Calculated properties

## K2SiO3 [No. 14]
r²SCAN+rVV10 results
volume: 16.4 Å³/atom
lab value: volume = 16.80 Å³/atom (diffraction)

## PtPb [P63/mmc]
vdW-DF-cx results
volume: 22.1 Å³/atom
lab value: volume = 21.49 Å³/atom (diffraction)

## Na2Ga2GeS6 [Fdd2]
r²SCAN+D3 results
volume: 23.1 Å³/atom
lab value: volume = 23.31 Å³/atom (293 K, diffraction)

## Cs2Hg6S7 [No. 102]
r²SCAN+rVV10 results
volume: 27.3 Å³/atom
lab value: volume = 27.62 Å³/atom (215 K, diffraction)

## rutile CrO2
DFT-PBEsol results
volume: 9.3 Å³/atom
lab value: volume = 9.50 Å³/atom (diffraction)

## Dy3Ga5O12 [No. 230]
DFT-PBE results
volume: 11.9 Å³/atom
lab value: volume = 11.65 Å³/atom (300 K, diffraction)

## RbSc(SeO3)2 [No. 186]
optB86b-vdW results
volume: 16.4 Å³/atom
lab value: volume = 16.57 Å³/atom (298 K, diffraction)

## A15 Ti3Au
r²SCAN+D4 results
volume: 16.4 Å³/atom
lab value: volume = 16.54 Å³/atom (diffraction)

## SrMgF4 [No. 4]
vdW-DF2 results
volume: 14.0 Å³/atom
lab value: volume = 13.31 Å³/atom (298 K, diffraction)

## NaClO3 [P213]
PBEsol, at 300 K with vibrations, on the crystal relaxed again in that results
volume: 14.9 Å³/atom
lab value: volume = 14.12 Å³/atom (diffraction)

## Heusler Ru2MnGa [No. 225]
BEEF-vdW results
volume: 13.6 Å³/atom

## MoSi2-type Hf2Cu [I4/mmm]
r²SCAN+D4 results
volume: 18.4 Å³/atom
lab value: volume = 18.64 Å³/atom (diffraction)

## CuNb3O8 [No. 14]
DFT-PBEsol results
volume: 11.4 Å³/atom
lab value: volume = 11.67 Å³/atom (diffraction)

## half-Heusler MnPtSn [No. 216]
RPBE results
volume: 20.6 Å³/atom
lab value: volume = 20.48 Å³/atom (diffraction)

## rocksalt NbC [No. 225]
HSEsol results
volume: 10.9 Å³/atom
lab value: volume = 11.16 Å³/atom (diffraction)

## Tl3PS4 [Pnma]
r²SCANh results
volume: 27.8 Å³/atom
lab value: volume = 26.53 Å³/atom (diffraction)